Calculated properties

optB88-vdW predicts that elpasolite Cs2LiYCl6 (space group Fm-3m) (uniaxial ε_[110] = +2%, ε⊥ = 0) has a calculated band-gap energy of 4.86 eV. Measurements on unstrained Cs2LiYCl6 (Fm-3m) find a band gap of 7.5 eV (estimate from optical spectroscopy).
SevenNet-l3i5 (machine-learned potential) gives K2ReF4Cl2 (space group P4/mmm) a V/N of 21.5 Å³ per atom.